Calculated properties

## ZrCu₆Ga₆ (space group C2/m, monoclinic), neutral Va_Ga (site 2 of 3), 26-atom host supercell
HSE results
DOS near EF (about ±0.4 eV): 0.261 states/eV per atom

## Ti₄Rh₅Al (space group P4/mmm, tetragonal), (101)-oriented surface, slab thickness = 11.5 Å
r²SCAN results
average nearest-neighbour interatomic distance: 2.539 Å
vertical distance between the film's topmost and bottommost nuclei: 10.93 Å
shortest interatomic distance: 2.457 Å

## BaAl2Te4 (space group P4/nbm), (101) surface, 13.1 Å film
HSE results
calculated bandgap: 2.47 eV

## MgRhSi₂ (space group Cmcm, orthorhombic)
optB88-vdW results
DOS near EF (about ±0.4 eV): 0.273 states/eV per atom

## Ag2CO3 (space group P21/m), P substituting for C, 12.5% P
HSE results
calculated largest energy gap near the Fermi level: 1.353 eV
calculated energy of the lowest unoccupied state relative to the highest occupied state: 0.000 eV
expt.: Ag2CO3 (P21/m): optical gap = 2.36 eV (from a Tauc plot for an indirect gap, at an unstated temperature, by diffuse reflectance, on a powder)

## FeNi₅B₆ (space group Amm2, orthorhombic), neutral Fe_Ni (site 2 of 3), 36-atom host supercell
r²SCAN results
mean outward NN displacement Δr around the defect: -0.011 Å
largest atomic shift in the host crystal: 0.025 Å

## W3MoS2Te6 (space group Pmm2), neutral W vacancy (site 3 of 3), 24-atom cell, from the pure elements
rev-vdW-DF2 results
remark: doubtful: it includes the strain energy of another functional's geometry
formation energy: 1.69 eV

## HfTaNb2S8 (space group C2/m), sheet, 2 layers
HSE06+D3(BJ) results
calculated bandgap: 0.00 eV

## MgSeO₄ (space group I4̄, tetragonal), N_O, 1/16 substitution
r²SCAN results
calculated energy of the lowest unoccupied state relative to the highest occupied state: 1.778 eV

## ordered Ga₀.₅Al₀.₅P (space group P2/m, monoclinic), (001)-oriented surface, slab thickness = 6.5 Å
HISS results
CBM depth below vacuum: 2.88 eV

## RbCu₄Se₃ (space group P4/mmm, tetragonal), Au_Cu, 1/16 substitution
HSE results
substitution energy E_sub: 0.73 eV

## BaRhPt₂Ga₄ (space group R3̄m, rhombohedral), (101̄0)-oriented surface, slab thickness = 3.7 Å
r2SCAN+SOC results
remark: doubtful: it includes the strain energy of another functional's geometry
surface energy σ: 1.14 J/m²

## Lu2Te3 (space group Fddd), (100) surface, 8.4 Å film
SG4 results
IP: 4.90 eV

## Cd₂Zn₃S₃Se₂ (space group R3m, rhombohedral), (112̄0)-oriented surface, slab thickness = 4.0 Å
r²SCAN results
surface energy σ: 0.33 J/m²

## NbW₂Mo₃ (space group Cmmm, orthorhombic), (010)-oriented surface, slab thickness = 14.2 Å
r²SCAN results
E_vac − EF: 3.83 eV

## CuGe2As3 (space group Imm2), (100) surface, 5.9 Å film
LDA results
E_vac − EF: 4.96 eV